{"compound": "hafnium zirconium nitride (HfZr3N4)", "space_group": "P-3m1, no. 164", "system": "P-3m1-ordered, unlike-pair fraction 25%", "method": "GGA-PBE", "volume [A^3/atom]": 12.0}
{"compound": "palladium nickel silicide (PdNi7Si8)", "space_group": "Cm, no. 8", "method": "GGA-PBEsol", "volume [A^3/atom]": 12.2}
{"compound": "silver gallium aluminum oxide (Ag2GaAlO4)", "space_group": "P-6m2, no. 187", "system": "-0.8% biaxial strain parallel to (10-10)", "method": "GGA-PBE", "volume [A^3/atom]": 11.8}
{"compound": "cadmium iron oxide (Cd2Fe2O5)", "space_group": "Cc, no. 9", "method": "PBE+U", "volume [A^3/atom]": 12.8}
{"compound": "NbReS2Se2", "space_group": "P3m1, no. 156", "method": "rev-vdW-DF2", "volume [A^3/atom]": 19.6}
{"compound": "Ge2Sn2S3Se", "space_group": "Pm, no. 6", "system": "at p = 6 GPa", "method": "GGA-PBEsol", "volume [A^3/atom]": 20.2}
{"compound": "L12 AlFe3", "method": "GGA-PBEsol", "volume [A^3/atom]": 11.7}
{"compound": "antimony selenide (Sb2Se3)", "space_group": "C2/m, no. 12", "experiment": "Sb2Se3 (Pnma): volume = 26.92 Å³/atom (diffraction)", "method": "LDA", "volume [A^3/atom]": 25.6}
{"compound": "scandium indium gallium nitride (Sc2In2GaN5)", "space_group": "R3m, no. 160", "method": "PET-OMat-S+D3(BJ) (machine-learned potential)", "volume [A^3/atom]": 11.5}
{"compound": "InGa2P2As", "space_group": "Imm2, no. 44", "method": "GGA-PBEsol", "volume [A^3/atom]": 22.9}
{"compound": "strontium tin niobium oxide (Sr2SnNbO6)", "space_group": "P4/mmm, no. 123", "method": "PET-MAD-S 1.6 (machine-learned potential)", "volume [A^3/atom]": 13.4}
{"compound": "silver niobate (AgNbO3)", "space_group": "C2/m, no. 12", "experiment": "AgNbO3 (Pbcm): volume = 12.15 Å³/atom (292 K, diffraction)", "method": "WC", "volume [A^3/atom]": 15.5}
{"compound": "HfV2MoN4", "space_group": "P2/m", "system": "-0.8% biaxial strain in the (001) plane", "method": "SevenNet-l3i5 (machine-learned potential)", "volume [A^3/atom]": 9.9}
{"compound": "La-Y compound LaY", "space_group": "R-3m, no. 166", "method": "GGA-PBEsol", "volume [A^3/atom]": 32.3}
{"compound": "AuSbP2O7", "space_group": "C2", "method": "GGA-PBEsol", "volume [A^3/atom]": 13.5}
{"compound": "Zn2SeTe", "space_group": "R3m, no. 160", "method": "PET-MAD-S 1.6+D3(BJ) (machine-learned potential)", "volume [A^3/atom]": 25.1}
{"compound": "MoSi7C8", "space_group": "R3m", "system": "+0.5% uniaxial strain along [0001]", "method": "MACE-MPA-0 (machine-learned potential)", "volume [A^3/atom]": 10.8}
{"compound": "bcc molybdenum", "experiment": "volume = 15.59 Å³/atom (diffraction)", "method": "EAM (force field)", "volume [A^3/atom]": 15.6}
{"compound": "Ni-Ag-Al compound NiAg2Al5", "space_group": "Pmm2, no. 25", "method": "MACE-MPA-0 (machine-learned potential)", "volume [A^3/atom]": 15.6}
{"compound": "TaNbSb2O10", "space_group": "Pm, no. 6", "system": "-1.2% biaxial strain parallel to (001)", "method": "GGA-PBEsol", "volume [A^3/atom]": 13.5}
{"compound": "tetragonal hafnium oxide", "system": "at p = 4 GPa", "experiment": "HfO2 (P21/c) at ambient pressure: volume = 11.53 Å³/atom (diffraction)", "method": "GGA-PBE", "volume [A^3/atom]": 11.0}
{"compound": "Zr2TiGeO8", "space_group": "Cm", "system": "at 20 GPa", "method": "r²SCAN", "volume [A^3/atom]": 11.9}
{"compound": "hcp ruthenium", "experiment": "volume = 13.55 Å³/atom (diffraction)", "method": "GGA-PBE", "volume [A^3/atom]": 13.7}
{"compound": "jadeite (NaAlSi2O6)", "space_group": "C2/c", "system": "-1.5% biaxial strain in the (001) plane", "experiment": "unstrained NaAlSi2O6 (C2/c): volume = 10.02 Å³/atom (83 K, diffraction)", "method": "r²SCAN", "volume [A^3/atom]": 9.8}
{"compound": "In4PAs2Sb", "space_group": "P3m1, no. 156", "system": "P3m1-ordered, unlike-pair fraction 40%", "method": "PET-MAD-S 1.6+D3(BJ) (machine-learned potential)", "volume [A^3/atom]": 28.8}
{"compound": "ZrSiC2", "space_group": "P3m1, no. 156", "system": "-1.6% biaxial strain parallel to (0001)", "method": "PET-OMat-S (machine-learned potential)", "volume [A^3/atom]": 13.2}
{"compound": "titanium vanadium nitride (Ti4VN5)", "space_group": "R-3m, no. 166", "method": "MACE-MPA-0 (machine-learned potential)", "volume [A^3/atom]": 9.3}
{"compound": "lithium magnesium zirconium oxide (Li2MgZrO4)", "space_group": "I-4m2, no. 119", "method": "rigid-ion Morse (force field)", "volume [A^3/atom]": 9.9}
{"compound": "TiTa3NbC5", "space_group": "Imm2", "system": "+1.5% uniaxial strain along [001]", "method": "PET-OMAD-S (machine-learned potential)", "volume [A^3/atom]": 10.8}
{"compound": "AgIn2", "space_group": "P6/mmm", "experiment": "AgIn2 (I4/mcm): volume = 22.17 Å³/atom (diffraction)", "method": "PET-OMAD-S (machine-learned potential)", "volume [A^3/atom]": 22.4}
{"compound": "1T-palladium ditelluride", "system": "under uniaxial strain of -2% in the [1-100] direction", "experiment": "unstrained PdTe2 (P-3m1): volume = 23.90 Å³/atom (113 K, diffraction)", "method": "r²SCAN", "volume [A^3/atom]": 24.9}
{"compound": "Ni4GeSi3", "space_group": "Amm2, no. 38", "system": "-0.75% biaxial strain parallel to (001)", "method": "MACE-MPA-0 (machine-learned potential)", "volume [A^3/atom]": 11.8}